Formula, Symmetry, System, experimental value, Method, Remark, Result
Ba2 Bi3, "Immm, #71", -, -, PET-OMat-S (machine-learned potential), -, lowest optical phonon frequency at Γ (imaginary shown as negative) 41.39 cm⁻¹
N1 Nb1 Ti1, "P4/nmm, #129", -, -, r2SCAN, -, volume per atom 12.8 Å3/atom
Ca1 O6 Sb2 Sn1, "R3, #146", -, -, HSEsol, -, computed direct band gap 4.317 eV
Au2 Se1 Te2, "C2/m, #12", -, -, PET-MAD-S 1.6 (machine-learned potential), -, K0 75 GPa
GaO, Immm, -, -, GW (G₀W₀@HSE06), -, computed direct band gap 3.983 eV
N1 Sc3 Zn1, "Pm-3m, #221", -, -, PBEsol, -, computed energy band gap 0.00 eV
Bi1 La1 O2 Se1, "P21/m, #11", +3% uniaxial strain along [001], -, PBEsol, -, εs 32.5
C3 Si1 Ti1 V1, "P3m1, #156", -, -, PBEsol, -, volume per atom 11.4 Å3/atom
tetragonal LaVO4, "I41/amd, #141", +3% uniaxial strain along [001], "unstrained LaVO4 (P21/c): volume = 13.90 Å³/atom (293 K, diffraction)", PET-OMAD-S+D3(BJ) (machine-learned potential), -, volume per atom 15.2 Å3/atom
Be1 S2 Se2 Zn3, "Cmm2, #35", -, -, GLLB-SC, -, computed direct band gap 3.565 eV
Ga3 In1 Se2 Te2, "R3m, #160", -1% biaxial strain in the (0001) plane, -, r2SCAN+D3(BJ), without LO-TO splitting, ω_max(Γ) 294 cm⁻¹
Cu2 O2 Pb1 S2 Sr1, "P3m1, #156", -, -, r2SCAN+rVV10, -, lattice parameter a 3.794 Å; lattice constant c 11.54 Å; ρ_calc 5.983 g/cm^3; mean nearest-neighbor separation 2.121 Å
Cu2 Sc3 Zn1, "P4/mmm, #123", +1% uniaxial strain along [110], -, LDA, -, "density of states N(E) averaged over approximately EF ± 0.2 eV 0.766 states/eV per atom; E_strain 0.674 meV/atom; σ (uniaxial, tension positive) 1.212 GPa"
Al1 B1 N2, "Cm, #8", at 1.5 GPa, -, r2SCAN+rVV10, -, computed energy band gap 3.52 eV
MgCu2GeSe4, I-42m, -1.5% uniaxial strain along [001], -, r2SCAN, -, lattice parameter a 5.752 Å; lattice constant c 10.89 Å; ρ_calc 4.975 g/cm^3; mean nearest-neighbor separation 2.425 Å; shortest bond length from Cu to its first coordination sphere 2.405 Å; maximum distance from Cu to its first-shell neighbors 2.405 Å
Al3 Au1 Si2 Zr3, "P-62m, #189", -, -, PET-OMat-S (machine-learned potential), -, volume per atom 17.5 Å3/atom
K1 O3 Ru1, "P4/mmm, #123", -, -, r2SCAN, -, ρ_calc 5.397 g/cm^3; mean nearest-neighbor separation 2.091 Å; lattice parameter a 3.854 Å; lattice constant c 3.898 Å; mean Ru-site bond distance (CN = 5) 1.931 Å
Be1 Te1, "P42/mnm, #136", +1% uniaxial strain along [110], -, r2SCAN+D4, -, "E_strain 0.426 meV/atom; σ (uniaxial, tension positive) 0.588 GPa"
S3 Se2 Sn6 Te1, "C2, #5", -, -, PET-MAD-S 1.6 (machine-learned potential), doubtful: the cell and its end members may not have kept one structure, ΔH_mix relative to Sn3SeTe2 (Immm) and Sn3SeS2 (Immm) 6.921 meV/atom
LiBaAs, P-6m2, -, -, PBEsol, -, single-crystal elastic constant C33 80.58 GPa; single-crystal elastic constant C44 18.23 GPa; ν (Hill average) 0.232; polycrystalline longitudinal elastic wave velocity vl 3.892 km s⁻¹; transverse sound velocity vt of the polycrystalline aggregate 2.300 km s⁻¹; elastic Debye temperature θD 255.5 K
Ag2 I4 Se1, "I4/m, #87", -, -, PBEsol, doubtful, harmonic average of the effective mass of holes over crystal directions 0.927 m₀
Cd2 S5 Zn3, "I-4m2, #119", -, -, r2SCAN, -, εs 8.9
NbVN2, P-6, -, -, LDA, doubtful: it includes the strain energy of another functional's geometry, heat of formation -1.75 eV atom⁻¹
Hf1 S1 Se1, "P3m1, #156", -0.8% biaxial strain in the (0001) plane, -, PET-OMat-S+D3(BJ) (machine-learned potential), without LO-TO splitting, ω_max(Γ) 329 cm⁻¹